According to derived from AMSET without the carriers' screening of phonons (r2SCAN's bands fitted to HSE06's, with spin-orbit coupling), and from the phonons' Boltzmann equation (r2SCAN), strontium germanide (Sr$_{2}$Ge) [Fm-3m] (temperature: 600) has a peak n-type ZT at 600 K with the calculated lattice thermal conductivity of 0.34.
According to r²SCAN, the (001) surface plane of iron beryllium silicide (FeBe$_{2}$Si$_{3}$) [I4cm] (non-spin-polarized) has a surface formation energy of 1.56 J m-2.
At the r²SCAN level, V2BN [Cmcm] shows a modulus of rigidity of 220 GPa and a Young's modulus of 518 GPa.
At the r²SCAN level, lead selenide (Pb$_{2}$Se$_{5}$) [P2$_{1}$2$_{1}$2] (carriers: electrons, level: amset, length: 12, thickness: 3, oxide: 0.7, gates: 2, supply: 0.6, off: -8) shows a subthreshold swing (SS) of the n-channel transistor of 70 mV per decade, a DIBL (n-type device) of 59 mV/V, an electron mobility μ$_{e}$ in the channel direction of 34.2 cm² V⁻¹ s⁻¹ and a Fröhlich scattering rate of electrons in the channel of 96.8 per ps.
According to r²SCAN, the (121) surface plane of PtZn$_{4}$ intermetallic [I4/m] has a surface formation energy of 1.00 J m-2.
According to r²SCAN, Sc$_{3}$AsSe [P2$_{1}$/m] has a calculated VBM–CBM gap of 0.00 eV.
According to r2SCAN+rVV10, the (110) surface plane of cadmium zinc bromide (CdZnBr$_{4}$) [I4$_{1}$cd] (remark: perhaps lowered by a distortion) has a surface formation energy of 0.29 J m-2.
According to Boltzmann equation in PET-OMat, on a structure that the potential relaxed and DFT didn't, MnGe4Te2 [P-3m1] (temperature: 300) (remark: without scattering by electrons or spins; metallic, and in good metals electrons carry most of the heat; the lattice part leaves out scattering by electrons, so may be too high) has an isotropic average of the lattice thermal conductivity κ$_{l}$ at 300 K from MLP-based BTE calculations of 5.27 W/m·K, a largest principal value of the lattice thermal conductivity tensor at 300 K (machine learning interatomic potential, phonon BTE) of 6.33 W/m·K, a Boltzmann-transport lattice thermal conductivity κ$_{l}$ along the poorest-conducting direction at 300 K from a machine-learned force field of 3.15 W/m·K, a ratio of maximum to minimum directional lattice thermal conductivity at 300 K from the Boltzmann transport equation with a machine learning interatomic potential of 2.01, an isotopically pure mean κ$_{L}$ at 300 K (MLIP, BTE) of 5.51 W/m·K and an aa component of the lattice thermal conductivity tensor at 300 K (phonon Boltzmann equation, ML interatomic potential) of 6.33 W/m·K.
At the phonons alone in r2SCAN, at 300 K level, Zr6C2ON2 [C2/m] (spin-orbit: if heavy) shows an electron-phonon resistivity ρ$_{e}$-ph at T = 300 K of 36.90 uOhm cm and an electron mean free path λ at 300 K (r2SCAN, with any SOC correction) of 6.5 nm.
According to HSE, lead magnesium oxide (PbMg$_{2}$O$_{4}$) [Imma] has a calculated VBM–CBM gap of 2.54 eV.
At the r2SCAN, from the optical spectrum level, bismuth gallium oxide (Bi$_{5}$Ga$_{4}$O$_{11}$) [Pmc2$_{1}$] (wavelength: 555, thickness: 200) shows a conduction-electron plasma energy of 2.45 eV.
According to r²SCAN, FeIr$_{7}$ intermetallic [Fm-3m] has a density of 20.66 g/cm^3, an E$_{compound}$ − E$_{competing}$ phases of -22 meV per atom and a total density of states (TDOS) at E$_{F}$ of 0.74 per eV per atom.
At the r2SCAN+D4 level, α-Zr (10-12) shows a work function φ of 3.42 eV. As measured, Zr (P63/mmc) has a work function of 4.05 eV (photoelectric measurement).
According to r2SCAN+rVV10, the (10-1) surface plane of barium copper gold oxide (BaCuAuO$_{4}$) [C2/m] has an E$_{vac}$ − E$_{VBM}$ of 5.22 eV.
According to r²SCAN, lutetium oxide (Lu$_{2}$O$_{3}$) [Pbcn] has a bulk modulus B of 173 GPa. As measured, Lu2O3 (Ia-3) has a bulk modulus of 139 GPa (293 K).
According to r2SCAN+rVV10, POBr (102) [P2$_{1}$2$_{1}$2$_{1}$] has a surface formation energy of 0.14 J m-2.
According to r²SCAN, Ruddlesden-Popper Al$_{2}$La$_{2}$SrO$_{7}$ has a modulus of rigidity of 97 GPa and a Young's modulus of 247 GPa. When it is measured, the shear modulus is 100 GPa (polycrystal, 88.1% dense, ultrasonic).
According to r2SCAN+rVV10, Ge$_{2}$Te$_{3}$ (01-15) [R-3m] has a surface formation energy of 0.28 J m-2.
At the r2SCAN+rVV10 level, Se$_{9}$Te$_{3}$ (41-50) [R3] shows a surface formation energy of 0.29 J m-2.
According to r²SCAN, RhIr$_{4}$ intermetallic [Immm] has a calculated VBM–CBM gap of 0.00 eV.
According to HSE, lead zirconium titanium oxide (Pb$_{4}$ZrTi$_{3}$O$_{12}$) [I4mm] has a calculated VBM–CBM gap of 3.45 eV.
At the r2SCAN+rVV10 level, Sc$_{2}$SCl$_{2}$ [P-3m1] shows a modulus of rigidity of 17 GPa and a Young's modulus of 45 GPa.
According to r²SCAN, vanadium boride (VB$_{3}$) [R-3m] has a density of 4.12 g/cm^3, an E$_{compound}$ − E$_{competing}$ phases of 158 meV per atom, a cohesive energy E$_{c}$ of 6.23 eV per atom and a total density of states (TDOS) at E$_{F}$ of 0.34 per eV per atom.
According to r2SCAN, with independent particles, barium gadolinium oxide (BaGdO$_{3}$) [R-3c] has an optical constant k of the film at 193 nm of 0.53, a n$_{film}$(193 nm) of 2.48 and a thickness for OD 3 at 193 nm of 193 nm.